DFT results

HfSi3C3Sn (P3m1)
functional: LAK
remark: doubtful: it includes the strain energy of another functional's geometry
formation energy: 0.24 eV/atom

β-BiI
functional: r²SCAN+D3(BJ)
lattice constant a: 14.84 Å
lattice constant b: 4.374 Å
lattice constant c: 10.62 Å
density: 6.822 g/cm³
mean distance to the nearest neighbour: 3.081 Å
β of the conventional cell: 108.4 °
experiment: a = 14.251, b = 4.43, c = 19.976 Å (single crystal, 300 K, single-crystal X-ray diffraction, on the paper's own axes)

MgCd4Zn3O8 (Pm), uniaxial [001] strain of +1.2%
functional: DFT (r2SCAN)
hole mass (harmonic mean over directions): 0.457 m_e
energy relative to the unstrained cell: 0.495 meV/atom
uniaxial stress, positive in tension: 1.005 GPa

Au3CuSn4 (C2/m), -2% (001) biaxial strain
functional: DFT-PBEsol
density of states within about 0.2 eV of the Fermi level: 0.335 states/eV per atom
energy relative to the unstrained cell: 6.602 meV/atom
mean in-plane stress, positive in tension: -2.425 GPa

Lu3Pt2CoBi3 (Imm2)
functional: PET-OMat-S (machine-learned potential)
formation energy: -0.78 eV/atom

Ti2Mo2CN3 (P3m1), -1% uniaxial strain along [0001]
functional: rev-vdW-DF2
remark: doubtful
density of states within about 0.2 eV of the Fermi level: 0.642 states/eV per atom
spin polarisation near the Fermi level: -10.21 %
largest spin moment on one atom: 0.365 μB

CrRh3 (Pm-3m)
functional: PW91
volume: 13.6 Å³/atom

SnGe2 (P3m1)
functional: DFT-PBEsol
bulk modulus: 56 GPa